Calculated properties

According to HSE06 hybrid DFT, Cs3InO3 [P21/c] has a theoretical least direct gap of 3.62 eV, a density of 5.21 g/cm³ and an energy above competing phases of -19 meV/atom.

As measured, OSr (Fm-3m) has a smallest direct gap of 5.79 eV (NaCl type, single crystal, 2 K, direct gap at X point), a band gap of 5.7 eV and a density of 5.1 g/cm³ (rock-salt). At the HSEsol level, rocksalt OSr [Fm-3m] shows a theoretical least direct gap of 4.75 eV, a theoretical band gap with spin-orbit coupling of 4.66 eV, a density of 5.18 g/cm³ and an energy above competing phases of -803 meV/atom.

At the HSE06 hybrid DFT level, HfO6Ti2 [Pbcn] shows a theoretical least direct gap of 4.92 eV, a theoretical band gap with spin-orbit coupling of 4.90 eV, a density of 6.56 g/cm³ and an energy above competing phases of 21 meV/atom.

At the r2SCAN+rVV10 level, F3O3SeTa [R-3] shows a theoretical least direct gap of 4.75 eV.

When Sc2Se3 (Fddd) is measured, the band gap is 2.13 eV. At the HSE06 hybrid DFT level, Sc2Se3 [Ia-3] shows a theoretical least direct gap of 2.04 eV and a theoretical band gap with spin-orbit coupling of 1.93 eV.

At the HSE06 hybrid DFT level, Ba6Cu5Ge4Li5MgS24Si2 [P1] shows a theoretical least direct gap of 3.02 eV.

At the HSE06 hybrid DFT level, Cs2HgSnS4 [P2/c] shows a theoretical least direct gap of 3.10 eV.

Experiment gives GaS (3-layer polytype, R-3m) a band gap of 2.55 eV (film, room-temperature photoluminescence). At the HSE06 hybrid DFT level, GaS [R-3m] shows a theoretical least direct gap of 2.68 eV and a theoretical band gap with spin-orbit coupling of 2.67 eV.

At the HSE06 hybrid DFT level, GdCd7Zn8AsTe7Se8 [Cm] shows a theoretical least direct gap of 1.71 eV.

At the HSE06 hybrid DFT level, ILaMn3O24Se7 [P1] shows a theoretical least direct gap of 2.49 eV, a density of 3.85 g/cm³ and an energy above competing phases of 56 meV/atom.

At the HSE06 hybrid DFT level, O4PbSr3 [Fmm2] shows a theoretical least direct gap of 3.51 eV and a density of 6.36 g/cm³.

According to r2SCAN meta-GGA, Cu2AuAl3O6 [P-3m1] has a theoretical least direct gap of 2.36 eV.

According to HSE06 hybrid DFT, O9Si4Sr [Ima2] has a theoretical least direct gap of 6.48 eV.

Experimentally, AsOSmZn (P4/nmm) has a band gap of 1.9 eV (optical). According to HSE06 hybrid DFT, AsOSmZn [R-3m] (remark: 4f levels left out) has a theoretical least direct gap of 1.73 eV and a theoretical band gap with spin-orbit coupling of 1.47 eV.

According to r2SCAN meta-GGA, Cs12Ag5BiAuTa5Te20Se4 [C2] has a theoretical least direct gap of 0.56 eV and a theoretical band gap with spin-orbit coupling of 0.46 eV.

At the HSE06 hybrid DFT level, Al6As4S3 [Cmc21] shows a theoretical least direct gap of 3.18 eV and a theoretical band gap with spin-orbit coupling of 2.95 eV.

At the HSE06 hybrid DFT level, MgSSeZn [P3m1] shows a theoretical least direct gap of 3.09 eV.

According to HSE06 hybrid DFT, Sr4Bi3F17 [R-3] has a theoretical least direct gap of 6.44 eV.

At the HSE06 hybrid DFT level, As4ClCs3O12Ta2 [R-3m] shows a theoretical least direct gap of 4.64 eV and a theoretical band gap with spin-orbit coupling of 4.34 eV.

At the HSE06 hybrid DFT level, CaCs2Lu4Te8 [Pmma] shows a theoretical least direct gap of 1.67 eV and a theoretical band gap with spin-orbit coupling of 1.33 eV.

In experiments on Ta2O5 (Amm2), the band gap is 4.0 eV (powder, diffuse reflectance). At the HSE06 hybrid DFT level, Ta2O5 [C2/m] shows a theoretical least direct gap of 4.48 eV.

According to HSE06 hybrid DFT, AlO6Y3 [R-3] has a theoretical least direct gap of 6.37 eV and a theoretical band gap with spin-orbit coupling of 6.37 eV.

At the HSE06 hybrid DFT level, Cs2MgS4Si [C2] shows a theoretical least direct gap of 4.28 eV, a density of 2.84 g/cm³ and an energy above competing phases of -5 meV/atom.

In the lab, Al3GaO6 (alloy, R-3c) shows a band gap of 7.88 eV (film, XPS energy-loss onset). At the HSE06 hybrid DFT level, Al3GaO6 [Cm] shows a theoretical least direct gap of 4.76 eV, a density of 4.27 g/cm³ and an energy above competing phases of 38 meV/atom.

According to HSE06 hybrid DFT, Br10Hg3Ti5 [Cm] has a theoretical least direct gap of 1.08 eV and a theoretical band gap with spin-orbit coupling of 1.00 eV.

According to HSE06 hybrid DFT, Al4Cu3SbSe6 [R3] has a theoretical least direct gap of 2.42 eV and a theoretical band gap with spin-orbit coupling of 2.33 eV.

At the HSE06 hybrid DFT level, La3Cu3As4 [I-43d] shows a theoretical least direct gap of 0.90 eV and a theoretical band gap with spin-orbit coupling of 0.83 eV.

According to HSE06 hybrid DFT, Bi3O6Y [R-3] has a theoretical least direct gap of 3.72 eV, a theoretical band gap with spin-orbit coupling of 3.40 eV, a density of 7.68 g/cm³ and an energy above competing phases of 84 meV/atom.

At the HSE06 hybrid DFT level, AlAuF8 [Pccn] shows a theoretical least direct gap of 3.72 eV.

According to HSE06 hybrid DFT, Ca2Hf7O16 [R-3] has a theoretical least direct gap of 6.01 eV.

According to HSE06 hybrid DFT, Ba2SrTi2O7 [I4/mmm] has a theoretical least direct gap of 3.60 eV and a theoretical band gap with spin-orbit coupling of 3.45 eV.

At the HSE06 hybrid DFT level, GdLi2NO3Si [Cm] shows a theoretical least direct gap of 5.46 eV.